DFT results

compound; symmetry; functional; remark; result; measured
rhombohedral PbSe; R3m, rhombohedral; DFT-r2SCAN; -; lowest Γ-point phonon frequency excluding acoustic modes (imaginary reported as negative) 18.90 cm^-1; -
monoclinic Hg3CdSe2STe; Cm, monoclinic; DFT-PBEsol; -; cell volume per atom 29.1 Å³/atom; -
AlBiO3; C2/m; DFT-r2SCAN; -; static εr 20.2; AlBiO3 (rhombohedral, R3c): static permittivity = 94.2 (ceramic, 298 K)
monoclinic SnHfO4; C2/c, monoclinic; DFT-r2SCAN; -; Hf–neighbour distance averaged over the 8 closest atoms 2.223 angstrom; -
SrCaF4; P4/mmm; DFT-PBEsol; -; ΔHf -3.95 eV per atom; -
A15 IrMo3; -; DFT-PBEsol; without LO-TO splitting; top zone-centre optical mode 287 cm^-1; -
orthorhombic Sn2Cs2Br4ClI; Amm2, orthorhombic; DFT-PBEsol; doubtful: the cell and its end members may not have kept one structure; mixing enthalpy with respect to Amm2 Cs2Sn2Cl5I and Amm2 Cs2Sn2Br5I -2.043 meV/atom; -
fluorite-type SrCl2; -; rVV10; -; cell volume per atom 28.3 Å³/atom; volume = 28.23 Å³/atom (diffraction)
rhombohedral In2GeO; R-3m, rhombohedral; BEEF-vdW; doubtful; density of states N(E) averaged over approximately EF ± 0.2 eV 0.317 states/eV per atom; -
cubic ZnPtAgSc; F-43m, cubic; DFT-HSE06; -; calculated bandgap 0.00 eV; -
tetragonal AlIn2BP4; I-42m, tetragonal; DFT-r2SCAN; -; "average high-frequency dielectric constant 9.719; orientationally averaged refractive index in the long-wavelength limit 3.118"; -
monoclinic RbClF2; C2/m, monoclinic; DFT-PBEsol; doubtful; harmonic average of the effective mass of holes over crystal directions 4.061 m₀; -